Computed values

1. hexagonal CoZn (space group P-6m2, hexagonal), under biaxial strain of +2.25% in the (0001) plane, other dimensions fixed: CHGNet 0.3.0 (machine-learned potential) softest optical mode frequency at q = 0 (negative if unstable) 109.7 cm⁻¹
2. monoclinic Sc$_{5}$InN$_{6}$ (space group C2/m, monoclinic), (001) biaxial strain, ε = +0.8%: PET-OMAD-S (machine-learned potential) energy difference ΔE with respect to the unstrained lattice 1.779 meV per atom, mean in-plane stress σ$_{∥}$ (positive = tensile) 3.093 GPa
3. TiNbAlC (space group P-3m1), +1.2% uniaxial strain along [0001]: DFT (r2SCAN) DOS near E$_{F}$ (about ±0.2 eV) 0.286 states/eV per atom, energy difference ΔE with respect to the unstrained lattice 1.591 meV per atom, uniaxial stress (tension positive) 3.161 GPa
4. tetragonal In$_{2}$AlN$_{3}$ (space group I-4m2, tetragonal): DFT (PBE) direction-averaged hole mass m$_{h}$ (harmonic mean) 0.165 mₑ, polycrystalline shear modulus in the Voigt-Reuss-Hill approximation 67.73 GPa, E$_{VRH}$ 175.5 GPa, C11 257.4 GPa, C12 54.27 GPa
5. h-barium metatitanate, shear strain of +6.75% between the [0001] and [1-100] directions: rigid-ion Morse (force field) energy difference ΔE with respect to the unstrained lattice 12.12 meV per atom, shearing stress 4.322 GPa
6. orthorhombic AuBiBr$_{4}$ (space group Cmmm, orthorhombic): PBE+D3(BJ) mass per unit volume 6.127 g/cm³, average nearest-neighbor distance 2.816 angstrom, a-axis lattice constant 9.328 angstrom, b lattice parameter 10.18 angstrom, cell length c 4.142 angstrom, average distance from the Br site to the atoms in its nearest-neighbour shell 2.832 angstrom
7. marcasite-type ruthenium ditelluride: DFT (PBE) softest optical mode frequency at q = 0 (negative if unstable) 99.96 cm⁻¹
8. tetragonal Pb$_{2}$ZnTe$_{3}$ (space group I4/mmm, tetragonal): DFT (PBEsol) (remark: doubtful) DOS near E$_{F}$ (about ±0.2 eV) 0.082 states/eV per atom
9. monoclinic In$_{2}$Ga$_{3}$AlP$_{6}$ (space group Cm, monoclinic): DFT (PBEsol) direction-averaged hole mass m$_{h}$ (harmonic mean) 0.268 mₑ
10. trigonal AuIn$_{2}$ (space group P-3m1, trigonal): DFT (PBEsol) enthalpy of formation -0.1 eV/atom; vs lab value: AuIn2 (Fm-3m): formation enthalpy -18 kcal/mol (298.15 K)
11. beta-Sn (space group I41/amd), +2% biaxial strain in the (001) plane: revTPSS DOS near E$_{F}$ (about ±0.2 eV) 0.477 states/eV per atom, average v$_{F}$ 12.84 10⁵ m/s
12. cadmium diiodide, two-dimensional crystal: DFT (PBE) average in-plane Young's modulus of the sheet 21.20 N/m
13. rhombohedral Ba$_{2}$F$_{3}$Cl (space group R3m, rhombohedral): SevenNet-0 (machine-learned potential) polycrystalline shear modulus in the Voigt-Reuss-Hill approximation 14.77 GPa, E$_{VRH}$ 38.73 GPa, C11 68.49 GPa, C12 29.16 GPa, C13 19.62 GPa, C33 44.73 GPa
14. tetragonal Ca$_{2}$FeVO$_{6}$ (space group P4/mmm, tetragonal): SevenNet-0 (machine-learned potential) (remark: without LO-TO splitting) highest optical phonon frequency at Γ 704 cm⁻¹
15. hcp Pb (space group P63/mmc): DFT (PBEsol) DOS near E$_{F}$ (about ±0.2 eV) 0.578 states/eV per atom, direction-averaged Drude plasma frequency 8.505 eV, in-plane Drude plasma frequency 8.363 eV, ω$_{p}$ ∥ c 8.782 eV, orientationally averaged ρλ figure of merit 8.790 10⁻¹⁶ Ω m², product of resistivity and electron mean free path in the ab plane 9.124 10⁻¹⁶ Ω m²; vs lab value: Pb (Fm-3m): plasma energy 7.36 eV (Drude fit by eye to infrared optical constants), plasma energy 7.36 eV (from a Drude fit to permittivity)
16. monoclinic TiMo$_{2}$NbO$_{8}$ (space group C2/m, monoclinic): PET-OMat-S (machine-learned potential) (remark: not the ground state) softest optical mode frequency at q = 0 (negative if unstable) -673.3 cm⁻¹
17. layered α-lithium aluminium oxide, (11-20) biaxial strain, ε = -0.5%: PET-MAD-S 1.6 (machine-learned potential) energy difference ΔE with respect to the unstrained lattice 0.450 meV per atom, mean in-plane stress σ$_{∥}$ (positive = tensile) -1.846 GPa
18. Li6NBr3 (space group I4/m), -4.5% uniaxial strain along [100]: DFT (r2SCAN) (remark: doubtful) direction-averaged hole mass m$_{h}$ (harmonic mean) 2.599 mₑ
19. FeVSe$_{2}$Te$_{2}$, two-dimensional crystal, with the lattice vectors of FeVS$_{2}$Te$_{2}$: DFT (PBEsol) (remark: doubtful) average nearest-neighbor distance 2.437 angstrom, vertical height h between the lowest and highest atoms 3.446 angstrom, ⟨d$_{NN}$⟩ (Se site, 3-fold coordination) 2.403 angstrom
20. tungsten(IV) oxide, two-dimensional crystal: PET-MAD-S 1.6+D3(BJ) (machine-learned potential) average in-plane Young's modulus of the sheet 232.6 N/m
21. rhombohedral WNb$_{2}$Mo$_{3}$Co$_{7}$ (space group R3m, rhombohedral): DFT (r2SCAN) DOS near E$_{F}$ (about ±0.4 eV) 1.014 states/eV per atom, spin polarization around the Fermi energy -23.92 %, largest single-site spin moment (m$_{max}$) 1.905 μ_B
22. rhombohedral Ge$_{2}$C$_{3}$ (space group R3m, rhombohedral), under an applied pressure of 2 GPa: rVV10 calculated band gap 0.0 eV
23. Sn3Ge4Si3 (space group Cm), +3% biaxial strain in the (11-20) plane, other dimensions held: DFT (r2SCAN) calculated band gap 0.0 eV
24. A15 V$_{3}$Ge: DFT (PBEsol) volume per atom 13 Å³/atom; vs lab value: volume 13.48 Å³/atom (diffraction)
25. CsMnP (space group P4/nmm), spins alternating (100) planes: DFT (PBEsol) calculated band gap 0.0 eV
26. monoclinic TiMo$_{7}$ (space group C2/m, monoclinic), under uniaxial strain of -3% in the [001] direction: DFT (r2SCAN) (remark: doubtful) energy difference ΔE with respect to the unstrained lattice 11.64 meV per atom
27. rhombohedral Os$_{2}$AuZn$_{4}$Ga (space group R-3m, rhombohedral): RPBE volume per atom 15 Å³/atom
28. PbGeO2 (space group P4/nmm): rVV10 bulk elastic modulus 39 GPa
29. defect chalcopyrite mercury selenogallate: DFT (PBE) (remark: doubtful) average electronic part of the relative permittivity 8.663, mean long-wavelength refractive index 2.943
30. monoclinic Cd$_{3}$HgS$_{3}$Se (space group Pm, monoclinic): SevenNet-l3i5 (machine-learned potential) polycrystalline shear modulus in the Voigt-Reuss-Hill approximation 14.76 GPa, E$_{VRH}$ 40.37 GPa
31. monoclinic diniobium pentoxide (space group P2$_{1}$/m, monoclinic), under uniaxial strain of -2.4% in the [100] direction: HSE06@PBE calculated band gap 4.5 eV; vs lab value: unstrained Nb2O5 (phase not stated): band gap 3.49 eV
32. tetragonal lead(II) zirconate (space group P4mm, tetragonal): HSE06@PBE calculated lowest direct bandgap 3.743 eV